Ru2LiCl6 (P-31m, No. 162) was studied in r2SCAN meta-GGA, where its ρ equals 3.86 g cm⁻³, its energy above the convex hull of competing phases equals 47 meV/atom, its cohesive energy Ec equals 3.42 eV/atom and its DOS(EF) equals 0.67 per eV per atom.
Within r2SCAN+rVV10, BrF5 (I4) is found to have a net magnetization of 0.00 Bohr magnetons per atom.
NiZr6Te2 (P-62m, No. 189) was studied in DFT (PBE), where its calculated bandgap equals 0.00 eV.
Within r2SCAN meta-GGA, CaB3C (P4/mbm, No. 127) is found to have a modulus of elasticity in shear of 148.1 GPa and a Young's modulus of elasticity of 351 GPa.
Within r2SCAN+rVV10, MgCoGe (P4/nmm) is found to have a V/N of 15.0 Å3/atom.
ScK2RbF6 (Fm-3m, No. 225) was studied in HSE06 hybrid DFT, where its calculated bandgap equals 8.02 eV.
Mn2OSe (Pna21, No. 33) was studied in r2SCAN meta-GGA, where its heat of formation equals -1.42 eV/atom.
SrB4O7 (C2) was studied in DFT (PBE), where its V/N equals 8.7 Å3/atom. As measured, SrB4O7 (Pmn21) has a volume of 8.37 Å³/atom (diffraction).
Within r2SCAN meta-GGA, MnCo2CaO6 (Cmcm, No. 63) is found to have a largest site-resolved magnetic moment of 2.52 Bohr magnetons, a saturation magnetization of 0.00 T and an E(lowest non-FM order) − E(FM) of 0.0 meV per magnetic atom.
K2PbO2F2 (I4/mmm) was studied in r2SCAN meta-GGA, where its net magnetization equals 0.00 Bohr magnetons per atom.
ThMg3BaN4 (R-3m, No. 166) was studied in r2SCAN meta-GGA, where its net magnetization equals 0.00 Bohr magnetons per atom.
Within r2SCAN meta-GGA, Zr3N4 (P4/mmm, No. 123) is found to have a largest site-resolved magnetic moment of 0.12 Bohr magnetons, a saturation magnetization of 0.02 T, an abs((N_↑ − N_↓)/(N_↑ + N_↓)) at EF of 79 % and an E(lowest non-FM order) − E(FM) of 4 meV per magnetic atom.
Within DFT (PBE), Co3Fe2La (P6/mmm, No. 191) is found to have a calculated bandgap of 0.00 eV.
Within r2SCAN0, ThBeF6 (Fm-3m, No. 225) is found to have a net magnetization of 0.00 Bohr magnetons per atom.
N2S3O2 (P21, No. 4) was studied in r2SCAN+D4, where its ρ equals 2.14 g cm⁻³ and its energy above the convex hull of competing phases equals 318 meV/atom.
Within DFT (HSE06), VSbO4 (I41md, No. 109) is found to have a HSE06 generalized Kohn–Sham gap underlying the G₀W₀ calculation of 1.72 eV.
Within r2SCAN meta-GGA, RaBa2(O2)3 (I4/mmm) is found to have a heat of formation of -2.04 eV/atom.
InRbO2 (R-3m, No. 166) was studied in r2SCANh, where its net magnetization equals 0.00 Bohr magnetons per atom.
Within r2SCAN meta-GGA, Al2PdLa (Cmcm, No. 63) is found to have a net magnetization of 0.00 Bohr magnetons per atom.
MoSeS (P3m1, No. 156) was studied in r2SCAN+D4, where its net magnetization equals 0.00 Bohr magnetons per atom.
Within r2SCAN meta-GGA, KTa(PO4)2 (P-3) is found to have a V/N of 15.0 Å3/atom.
Within r2SCAN meta-GGA, MoScLa2O6 (P21/c, No. 14) is found to have a calculated minimum direct band gap of 1.69 eV.
CuBaLiS2 (P4/nmm, No. 129) was studied in r2SCAN+rVV10, where its V/N equals 19.4 Å3/atom.
Within r2SCAN meta-GGA, Fe3NiLi4O8 (C2/m, No. 12) is found to have a heat of formation of -1.78 eV/atom.